Simulation summary

beta-tin nitride(10-10) surface (P6$_3$/m, #176), d$_{slab}$ = 7.6 Å
functional: DFT-r2SCAN
remark: doubtful: the gap is so narrow that the bands may be crossed or inverted
computed minimum direct band gap: 0.488 eV
experiment: bulk Sn3N4 (Fd-3m): band gap = 1.6 eV (powder, soft X-ray absorption and emission spectroscopy)

CdCl$_4$Zn (C2/m, #12), two-dimensional (2D) nanosheet, 2-layer
functional: HSE06@PBE
computed minimum direct band gap: 5.213 eV

wurtzite cadmium sulphide
functional: GLLB-SC
computed minimum direct band gap: 2.319 eV
experiment: band gap = 2.42 eV (hexagonal)

AlAsIn$_2$P$_2$ (Imm2, #44)
functional: DFT-r2SCAN
computed minimum direct band gap: 1.334 eV